Computed values

Al2CuO4 (Fd-3m, #227) by BLYP → spin magnetic moment μS on the copper atom 0.61 μ_B
Y-123 (Cu3YBa2O7) by r2SCAN+D3 → spin magnetic moment μS on the copper atom 0.40 μ_B
triclinic WCuO4 by r2SCAN+rVV10 → spin magnetic moment μS on the copper atom 0.68 μ_B; vs expt.: ordered moment 0.67 μB (for Cu)